DFT results

| Crystal | experiment | Theory | Atomic volume [Å³/atom] |
|---|---|---|---|
| CsCl-type iron monoaluminide | volume 12.32 Å³/atom (diffraction) | SevenNet-0 (machine-learned potential) | 11.8 |